First-principles data

PET-MAD-S 1.6 (machine-learned potential) run on Au4In2Sb in #166, (10-11) surface, thickness t = 9.3 Å (remark: doubtful: the cells may differ in a second way, such as a distortion that only some of them made, so their differences needn't come from the stated change) finished: specific surface energy = 0.50 J/m2
LDA run on TaRu3, (0001) film, about 9 Å thick, with Al for the outermost Ru finished: E_vac − EF = 4.50 eV
PBEsol+D3(BJ) run on Ga4Se3S in #31, neutral V_Se (site 2 of 3), 32 atoms per supercell, pure elements as reference (remark: doubtful: it includes the strain energy of another functional's geometry) finished: formation energy = 2.94 eV
r2SCAN+D4+SOC run on MgZn4Se5 in #82 finished: hole effective mass (harmonic mean over directions) = 0.315 m_0
PBEsol run on ZnV2O6 in #5, Pd_Zn, on 1 of 4 sublattice sites (remark: doubtful: this method may have relaxed the cell to another structure than the given one) finished: substitutional energy = 2.37 eV
HSE06 run on RbGeO6I in #149, (11-20) surface, thickness t = 10.1 Å finished: theoretical direct band gap = 2.951 eV
HSE06 run on CaCuAl in I4/mmm, (100) surface, 4.3 Å film finished: valence band maximum below the vacuum level = 3.09 eV
r2SCAN+SOC run on PdTeI in #131, Br_Te, on 1 of 8 sublattice sites (remark: doubtful: it includes the strain energy of another functional's geometry) finished: substitutional energy = 0.10 eV
HSE06 run on SiS in #36 (remark: doubtful: a label or description may not fit the structure that was computed) finished: theoretical energy band gap = 0.77 eV
HSE06 run on Ir3Ga2Al in P4/mmm, Si substituting for Ga, 1 in 8 finished: substitutional energy = 0.34 eV
r2SCAN run on NbW2 in #65, (100) surface, thickness t = 8.0 Å finished: specific surface energy = 3.78 J/m2
BEEF-vdW run on Ta2Ti3C5 in #166, Ge_C (next to 6 Ti), on 1 of 20 sublattice sites finished: substitutional energy = 3.34 eV
r2SCAN run on CaCrF5 in C2/c, Br substituting for F (site 2 of 3), 1 in 20 finished: substitutional energy = 3.49 eV
mBEEF run on Fe4CoPt in #10 finished: density of states within about 0.4 eV of the Fermi energy = 0.615 states/eV per atom, spin polarisation in the vicinity of the Fermi level = -55.85 %, largest single-site spin moment (m_max) = 2.940 μB
r2SCAN run on Y3Pd4Ga4 in #12, neutral V_Pd (6-fold site), 33-atom supercell finished: average outward displacement of the defect's nearest neighbors = -0.103 Å, max. displacement of host atoms = 0.189 Å
HSE06 run on Rb2CdPb in #63, Bi_Pb, on 1 of 8 sublattice sites finished: theoretical max. energy gap near EF = 0.240 eV, theoretical E_gap (HOMO-LUMO) = 0.000 eV
r2SCAN run on C40 CrSi2 in #180, W_Cr, on 1 of 9 sublattice sites finished: cell length a = 4.398 Å, cell length c = 6.348 Å, ⟨dNN⟩ (dopant site, 10-fold coordination) = 2.552 Å, change in average atomic volume = 1.998 %
HISS run on AuO in #14, (110) surface, thickness t = 7.8 Å (remark: doubtful: it includes the strain energy of another functional's geometry) finished: specific surface energy = 1.35 J/m2
LDA run on Ru2IrCuAl2 in #123, (110) surface, thickness t = 8.4 Å (remark: doubtful: it includes the strain energy of another functional's geometry) finished: specific surface energy = 2.41 J/m2
rVV10 run on SnCl2 in C2/m finished: theoretical max. energy gap near EF = 1.988 eV, theoretical E_gap (HOMO-LUMO) = 1.988 eV [experiment: SnCl2 (Pnma): band gap 3.9 eV (300 K, diffuse reflectance)]
OFR2 run on In2GaP2As in #8, neutral V_In (site 4 of 4), 36-atom supercell (remark: doubtful: the moment doesn't fit the electron count, so bands are partly filled on this k-mesh) finished: total magnetization of the cell = 0.666 μB, largest single-site spin moment (m_max) = 0.270 μB
MGGAC run on Tl2CdGeS4 in I-42m finished: theoretical energy band gap = 1.39 eV
PBEsol run on CaSn2, (10-10) film, about 12 Å thick (remark: doubtful) finished: E_vac − EF = 4.38 eV
r2SCAN run on monoclinic AlNbO4 in C2/m, Rh substituting for Nb, 1 in 6 finished: total magnetization of the cell = 2 μB, largest single-site spin moment (m_max) = 0.841 μB
HSE06 run on CsLiCdTe2 in #119, (100) surface, thickness t = 11.5 Å finished: theoretical direct band gap = 2.191 eV
SG4 run on Au4Ag3Sn2 in #12, (100) surface, thickness t = 17.5 Å finished: density of states within about 0.2 eV of the Fermi energy = 0.325 states/eV per atom
PET-OMat-S (machine-learned potential) run on Fe4CoAl in #123 finished: lowest zone-center optical phonon frequency (negative if imaginary) = 146.5 cm⁻¹
r2SCAN run on B2NP in #31, (100) surface, thickness t = 10.0 Å finished: electron affinity χ = 4.00 eV
HSE06 run on Ti4Ru in P-1 finished: density of states within about 0.4 eV of the Fermi energy = 0.870 states/eV per atom
r2SCAN run on CrCoB in #69 finished: density of states within about 0.2 eV of the Fermi energy = 0.627 states/eV per atom, spin polarisation in the vicinity of the Fermi level = -25.71 %, largest single-site spin moment (m_max) = 1.382 μB
PET-OMat-S+D3(BJ) (machine-learned potential) run on InGaAl6P4As4 in #44 finished: volume per atom = 22.1 Å³/atom
HSE06 run on Ta6Nb2CN3 in #10, neutral V_Ta (site 1 of 3), 24-atom supercell finished: density of states within about 0.4 eV of the Fermi energy = 0.321 states/eV per atom